Calculated properties

At the r2SCAN meta-GGA level, Al₂AsGa₂N₃ in P3m1 (under an applied pressure of 5 GPa) shows a density of states within about 0.2 eV of the Fermi level of 0.132 states/eV per atom.
According to LDA (VWN), V2S in P4/nmm has a density of states within about 0.2 eV of the Fermi level of 0.738 states/eV per atom.
According to HSE06 hybrid DFT, Ba₄MgSn in P4/mmm has a density of states within about 0.2 eV of the Fermi level of 0.573 states/eV per atom.
At the rVV10 level, Hf2SnS4TeSe in Cm shows a density of states within about 0.2 eV of the Fermi level of 0.243 states/eV per atom.
At the WC level, AgAuSc in I4mm shows a density of states within about 0.2 eV of the Fermi level of 0.378 states/eV per atom and a mean Fermi velocity of 5.362 10⁵ m/s.
At the HSEsol level, Al₄N₃P in P3m1 shows a density of states within about 0.2 eV of the Fermi level of 0.019 states/eV per atom, a shear modulus (Hill average) of 87.15 GPa, a Young's modulus (Hill average) of 222.2 GPa, an elastic constant C11 of 292.8 GPa, an elastic constant C12 of 98.02 GPa and an elastic constant C13 of 97.47 GPa.
At the HSE06 hybrid DFT level, TiW in P4/nmm shows a density of states within about 0.2 eV of the Fermi level of 0.953 states/eV per atom and a mean Fermi velocity of 3.912 10⁵ m/s.
According to r2SCAN meta-GGA, Ni3Zn3Ge in R-3m (remark: doubtful) has a density of states within about 0.2 eV of the Fermi level of 0.476 states/eV per atom.
According to DFT (PBEsol), Cu₂TiZn in Fm3̄m has a density of states within about 0.2 eV of the Fermi level of 0.413 states/eV per atom, a mean Fermi velocity of 4.409 10⁵ m/s, a shear modulus (Hill average) of 58.38 GPa, a Young's modulus (Hill average) of 154.8 GPa, an elastic constant C11 of 178.0 GPa and an elastic constant C12 of 132.9 GPa.
According to DFT-LDA, BaGeMn in P4/nmm has a density of states within about 0.2 eV of the Fermi level of 1.131 states/eV per atom, a spin polarisation near the Fermi level of -39.97 % and a largest spin moment on one atom of 3.181 μB. When it is measured, the ordered moment is 3.7 μB (for Mn, by neutron diffraction).
According to BLYP, Co₂GeLaP in I4mm has a density of states within about 0.2 eV of the Fermi level of 0.622 states/eV per atom, a spin polarisation near the Fermi level of 10.36 % and a largest spin moment on one atom of 0.718 μB.
According to DFT (PBEsol), BAs in Fm-3m has a density of states within about 0.2 eV of the Fermi level of 0.386 states/eV per atom, a mean Fermi velocity of 12.34 10⁵ m/s and an energy relative to the zinc blende structure of 836.7 meV/atom.
At the revTPSS level, Al₅Mo₃ in Cmmm shows a density of states within about 0.2 eV of the Fermi level of 0.663 states/eV per atom.
At the HSE06 hybrid DFT level, AlGaSc in P6₃/mmc (lattice parameters set to MgScGa values) shows a density of states within about 0.2 eV of the Fermi level of 0.564 states/eV per atom.
According to vdW-DF, AuCuMgSc in F4̄3m has a density of states within about 0.2 eV of the Fermi level of 0.649 states/eV per atom and a mean Fermi velocity of 5.374 10⁵ m/s.
According to HSE06 hybrid DFT, ZrNb3C2N2 in P4/mmm has a density of states within about 0.2 eV of the Fermi level of 0.351 states/eV per atom.